First-principles data

Ru (#225) by AM05 -> DOS within ~0.2 eV of E<sub>F</sub> 1.031 states/eV per atom, mean carrier speed at the Fermi energy 7.014 10⁵ m/s
MoTiN<sub>2</sub> (#160) by DFT (PBEsol) -> DOS within ~0.2 eV of E<sub>F</sub> 0.544 states/eV per atom, mean carrier speed at the Fermi energy 2.403 10⁵ m/s, polarization-averaged intraband plasma energy 2.357 eV, in-plane Drude plasma frequency 2.539 eV, directionally averaged resistivity–mean free path product 27.61 10⁻¹⁶ Ω m², product of resistivity and electron mean free path in the ab plane 24.88 10⁻¹⁶ Ω m²
InSn (#194), (11-20) plane strained biaxially by +1% by DFT (PBEsol) -> DOS within ~0.2 eV of E<sub>F</sub> 0.544 states/eV per atom, strain energy per atom 0.647 meV/atom, average in-plane stress (tensile positive) 0.371 GPa
FeCoPd2 (Fm-3m) by rSCAN -> DOS within ~0.2 eV of E<sub>F</sub> 1.645 states/eV per atom, mean carrier speed at the Fermi energy 2.081 10⁵ m/s, spin polarization P close to the Fermi level -89.60 %, maximum spin magnetic moment on a single atom 3.307 μB
TiMo<sub>6</sub> (#69), (010) plane strained biaxially by -0.8% by DFT (PBEsol) -> DOS within ~0.2 eV of E<sub>F</sub> 0.714 states/eV per atom, strain energy per atom 2.790 meV/atom, average in-plane stress (tensile positive) -3.355 GPa
Ni, (111) plane strained biaxially by -1.5% by DFT (r2SCAN) -> DOS within ~0.2 eV of E<sub>F</sub> 1.238 states/eV per atom, mean carrier speed at the Fermi energy 3.524 10⁵ m/s, spin polarization P close to the Fermi level -77.11 %, maximum spin magnetic moment on a single atom 0.717 μB; vs lab value: unstrained Ni (Fm-3m): ordered moment = 0.6 μB (for Ni, reduced to saturation at 0 K)
NbSe<sub>2</sub>, 2D sheet by DFT (PBEsol) -> DOS within ~0.2 eV of E<sub>F</sub> 0.693 states/eV per atom
Cu<sub>2</sub>CdSnO<sub>4</sub> (#164) by PW91 -> DOS within ~0.2 eV of E<sub>F</sub> 0.569 states/eV per atom, maximum spin magnetic moment on a single atom 0.001 μB
Pb<sub>2</sub>TiRuO<sub>6</sub> (#25), (001) plane strained biaxially by -1.6% by DFT (PBE) (remark: doubtful: the k-mesh, or the interpolation on it, may be too coarse) -> DOS within ~0.2 eV of E<sub>F</sub> 0.385 states/eV per atom, spin polarization P close to the Fermi level 9.62 %
Li<sub>3</sub>RuC<sub>4</sub> (#71), lattice parameters set to Sc<sub>3</sub>RuC<sub>4</sub> values by DFT (PBEsol) -> DOS within ~0.2 eV of E<sub>F</sub> 0.295 states/eV per atom
Ti<sub>2</sub>NbN<sub>3</sub> (#139), (001) plane strained biaxially by +1.2% by optB88-vdW -> DOS within ~0.2 eV of E<sub>F</sub> 0.442 states/eV per atom
TaSiC2 (R3m) by DFT (r2SCAN) -> DOS within ~0.2 eV of E<sub>F</sub> 0.367 states/eV per atom, mean carrier speed at the Fermi energy 3.716 10⁵ m/s
VTi<sub>2</sub>NiSi<sub>4</sub> (#6) by DFT (PBE) (remark: doubtful: the average over energy may be far from the value at the Fermi level itself, and can even change the other way) -> DOS within ~0.2 eV of E<sub>F</sub> 0.546 states/eV per atom
Nb<sub>4</sub>VC<sub>5</sub> (#166) by DFT (LDA) -> DOS within ~0.2 eV of E<sub>F</sub> 0.424 states/eV per atom
Sc2In (P63/mmc), on the lattice of Y2In by DFT (PBE) -> DOS within ~0.2 eV of E<sub>F</sub> 1.476 states/eV per atom
LaIn3 (Pm-3m) by WC -> DOS within ~0.2 eV of E<sub>F</sub> 0.525 states/eV per atom